LuLiS2 in I41/amd, no. 141; HSE06; calculated minimum vertical band gap: 2.962 eV
ScSb3Se4Te2 in Cm; HSE06; calculated minimum vertical band gap: 1.264 eV
CsAgSnCl6 in P312, (11-20) surface, 10.2 Å film; LDA; calculated minimum vertical band gap: 1.243 eV
GaIn2NSb2 in P3m1, no. 156, (11-20) surface plane, 10.3 Å film; HSE06; calculated minimum vertical band gap: 0.295 eV
HgCd2MgTe4 in P3m1, no. 156, (11-20) surface plane, 4.6 Å film; PBEsol; calculated minimum vertical band gap: 2.208 eV
tetragonal TaAgO3, (1 0 0) surface plane, 8.3 Å film; r2SCAN; calculated minimum vertical band gap: 2.212 eV
HfCaO3 in R-3, no. 148, (10-11) surface plane, 9.1 Å film; OFR2; calculated minimum vertical band gap: 3.678 eV
Al4NP3 in R3m, no. 160; LDA; calculated minimum vertical band gap: 0.338 eV
Al2ZnSe4 in I-42m, no. 121, (1 0 1) surface plane, 4.9 Å film; LDA; calculated minimum vertical band gap: 1.604 eV [measured: Al2ZnSe4 (I-4): band gap = 3.52 eV (at 13 K, by optical spectroscopy, on a single crystal)]
IrSbAs in P21/c; HISS; calculated minimum vertical band gap: 1.648 eV
Ga3In2P4As in Imm2, no. 44, (1 0 0) surface plane, 6.0 Å film; HSE06; calculated minimum vertical band gap: 1.415 eV
SiP in R3m, no. 160; HSE12; calculated minimum vertical band gap: 3.051 eV; direction-averaged hole mass m_h (harmonic mean): 0.420 m_0 [measured: SiP (Cmc21): band gap = 1.71 eV]
SbGaS2Te in Cc, (010) surface, 9.3 Å film; HISS; calculated minimum vertical band gap: 1.736 eV
AuAsO3 in C2/m, no. 12, (1 0 0) surface plane, 7.3 Å film; HSE06; calculated minimum vertical band gap: 1.143 eV
CdRb2F2Cl2, thin (100)-oriented layer, about 9 Å thick (on the ordered crystal's own axes), with Hg for the outermost Cd; HSE12s; calculated minimum vertical band gap: 5.298 eV
Al2Te3 in Cc, no. 9; PBEsol; calculated minimum vertical band gap: 1.462 eV [measured: Al2Te3 (wurtzite, P63mc): optical gap = 2.2 eV (300 K)]
MgZnO2 in P-4m2, (100) surface, 4.9 Å film; HISS; calculated minimum vertical band gap: 4.448 eV [measured: MgZnO2 (alloy, P63mc): band gap = 4.5 eV (film)]
Cu2SiS3 in Cmc21, (110) surface, 10.9 Å film; HSE06; calculated minimum vertical band gap: 2.853 eV [measured: bulk Cu2SiS3 (Cc): band gap = 2.56 eV (powder)]
ZrHfS2Se2 in Pm, no. 6, 2D form, 1 layer; GLLB-SC; calculated minimum vertical band gap: 1.695 eV
TaCuRb2Se4 in Fddd, no. 70, (0 1 0) surface plane, 13.8 Å film; HSE06; calculated minimum vertical band gap: 2.538 eV
NbSr2N3 in C2/c, no. 15, (0 0 1) surface plane, 12.5 Å film; r2SCAN; calculated minimum vertical band gap: 2.234 eV
CuCsSe in Cmcm, no. 63, (1 0 0) surface plane, 8.2 Å film; PBEsol; calculated minimum vertical band gap: 0.210 eV
HgKSe in C2/m, no. 12, (0 0 1) surface plane, 14.5 Å film; r2SCAN; calculated minimum vertical band gap: 1.210 eV
LaH2Cl in R-3m, sheet, 3 layers; HSE06+D3; calculated minimum vertical band gap: 3.543 eV